DFT results

According to HSE06 hybrid DFT, Ba2TiSnO6 in #123 has a calculated minimum vertical band gap of 3.454 eV.
At the GW (G0W0 from PBE) level, KNbSe2 in #194 (-2% biaxial strain in the (0001) plane) shows a calculated minimum vertical band gap of 1.605 eV.
According to HSE06@PBE, BiNbBr8 in #12 (-1.5% biaxial strain in the (001) plane) has a calculated minimum vertical band gap of 1.502 eV.
At the HSE06 hybrid DFT level, Se in P3121 (-1% biaxial strain in the (0001) plane) shows a calculated minimum vertical band gap of 1.054 eV. As measured, unstrained Se (P3221) has a smallest direct gap of 1.95 eV (at an unstated temperature).